Task: estimate the GW (G0W0 from PBEsol) result for InAl3PAs3 (Pmm2) (at 4 GPa).
Answer: calculated electronic band gap 1.7 eV

Task: estimate the r2SCAN+D4 result for ordered In0.25Al0.75N (Amm2).
Answer: calculated electronic band gap 2.4 eV

Q: What does r2SCAN+SOC give for CoB (P63/mmc)?
A: The calculated electronic band gap is 0.0 eV.
When CoB (Pnma) is measured, the band gap is 0 eV (a metal, no gap).

Q: What does HSE06+D3(BJ) give for orthorhombic copper germanate (Pmma) ((001)-plane biaxial strain: -0.5%) (remark: not the ground state)?
A: The calculated electronic band gap is 3.4 eV.
Experimentally, unstrained CuGeO3 (orthorhombic chain germanate, Pmma) has a band gap of 3.5 eV (optical absorption).

Q: What does BEEF-vdW give for HfZr2Cu (P4/mmm)?
A: The calculated electronic band gap is 0.0 eV.

Q: What does HSE12s give for CaMgSe2 (R3m)?
A: The calculated electronic band gap is 3.1 eV.

Task: estimate the HSE result for Nb2WAu2 (I4/mmm).
Answer: calculated electronic band gap 0.0 eV

Q: What does r2SCANh give for Mg3BN3 (P4/mmm)?
A: The calculated electronic band gap is 1.3 eV.

Q: What does DD-RSH-CAM give for ilmenite-type calcium stannate ((0001)-plane biaxial strain: -2%)?
A: The calculated electronic band gap is 6.7 eV.
When unstrained CaSnO3 (R-3) is measured, the band gap is 4.4 eV (powder, optical absorption).

Q: What does AM05+U give for ZnAl2O4 spinel (Fd-3m)?
A: The calculated electronic band gap is 4.5 eV.

Task: estimate the LDA (VWN) result for Y2ScAl6 (P6/mmm) (lattice parameters set to Y2ScGa6 values).
Answer: calculated electronic band gap 0.0 eV

Q: What does HSE give for NaAgLiSb (P63mc)?
A: The calculated electronic band gap is 0.4 eV.